Computed values

| Crystal | Space group | System | Method | Remark | Result | observed |
|---|---|---|---|---|---|---|
| monoclinic AlZrHf | Pm | - | r2SCAN+D3(BJ) | - | V/N 20.3 Å^3/atom | - |
| rhombohedral AgAsO3 | R-3 | - | PET-OMat-S (machine-learned potential) | - | V/N 12.5 Å^3/atom | AgAsO3 (Pca21): volume = 13.57 Å³/atom (diffraction) |
| trigonal TiZrHfN3 | P-3m1 | - | PET-OMAD-S (machine-learned potential) | - | shear modulus (VRH average) 143.0 GPa; aggregate Young's modulus Y (VRH) 360.7 GPa; elastic stiffness constant C11 428.6 GPa; elastic stiffness constant C12 137.2 GPa; elastic stiffness constant C13 187.4 GPa; elastic stiffness constant C33 384.4 GPa | - |
| MgLaY | I4mm | - | hybrid DFT (HSE06) | - | V/N 31.8 Å^3/atom | - |
| Mg3ZnO4 | Pmmm | -2.4% biaxial strain in the (001) plane | DFT (r2SCAN) | - | longest Mg–neighbour distance in the first coordination sphere 2.103 angstrom; lattice strain perpendicular to the (001) planes 1.393 % | - |
| monoclinic tellurium dioxide (TeO2) | C2 | - | DFT (r2SCAN) | - | V/N 15.9 Å^3/atom | TeO2 (P41212): volume = 14.66 Å³/atom (diffraction) |
| TlInS2 | R3m | - | DFT (r2SCAN) | - | hole effective mass (harmonic mean over directions) 0.346 mₑ; shear modulus (VRH average) 24.49 GPa; aggregate Young's modulus Y (VRH) 63.50 GPa; elastic stiffness constant C11 89.31 GPa; elastic stiffness constant C12 39.32 GPa | - |
| cubic PtZr3 | Pm-3n | - | hybrid DFT (HSE06) | - | theoretical band gap 0.00 eV | - |
| monoclinic ZrAgPO5 | C2/c | - | DFT (r2SCAN) | doubtful | hole effective mass (harmonic mean over directions) 6.580 mₑ | - |
| chalcopyrite silver gallium telluride | - | +2.4% shear strain between [100] and [001] | DFT (r2SCAN) | - | softest optical mode frequency at q = 0 (negative if unstable) 30.27 cm^-1 | - |
| orthorhombic CuTiB | Cmcm | -2.25% biaxial strain in the (001) plane | DFT (LDA) | - | density of states within about 0.2 eV of the Fermi energy 0.335 states/eV per atom; total energy per atom referenced to zero strain 15.19 meV/atom; average in-plane stress (tensile positive) -10.09 GPa | - |
| tetragonal CuSrO2 | - | - | PBEsol+DMFT | - | largest persistent d-electron local moment in the paramagnet 0.147 Bohr magnetons; max. instantaneous d moment 0.747 Bohr magnetons; quasiparticle mass enhancement factor m*/m_b 1.558 | - |